First-principles data

compound, space group, system, theory, remark, result, experiment
Zr2CoSi2, C2/m, -0.8% strain applied along the [010] axis, DFT (r2SCAN), -, mean atomic volume 15.8 Å³/atom, -
macedonite (PbTiO3), -, -, hybrid DFT (HSE06), -, mean atomic volume 13.6 Å³/atom, "volume = 12.66 Å³/atom (90 K, diffraction)"
PNSe, P32, -, r²SCAN+D4, -, directional harmonic mean hole mass ⟨1/m_h*⟩⁻¹ 0.851 m0, -
ordered Ga0.5Al0.5N, Pmn21, -, LMBJ, -, calculated energy gap 4.08 eV, -
CaAgAl4Ge2, R-3m, -, optB88-vdW, doubtful: it includes the strain energy of another functional's geometry, ΔH_f -0.32 eV/atom, -
LaNiCuGa, R3m, +3% strain applied along the [1-100] axis, MS1, -, N(E) within ~0.2 eV of E_F 0.675 states/eV per atom; mean magnitude of the group velocity on the Fermi surface 4.038 10⁵ m/s, -
FeIr2Rh, I-4m2, under 4 GPa, hybrid DFT (HSE06), -, calculated energy gap 0.00 eV, -
Ir5InAl4, P4/mmm, -, PET-MAD-S 1.6 (machine-learned potential), without LO-TO splitting, highest-frequency Γ mode without LO–TO splitting 435 cm^-1, -
Fe2Co, Fd-3m, -, DFT-PBEsol, doubtful, N(E) within ~0.2 eV of E_F 1.294 states/eV per atom; spin polarization P close to the Fermi level -29.28 %, -
Hf3TeSe5, P31m, -, HSE12s, -, calculated energy gap 0.93 eV, -
K2Li2PtO4, C2/m, -, SevenNet-0 (machine-learned potential), -, mean atomic volume 12.7 Å³/atom, -
Hf3ZrO8, P1, -, hybrid DFT (HSE06), -, calculated energy gap 5.47 eV, -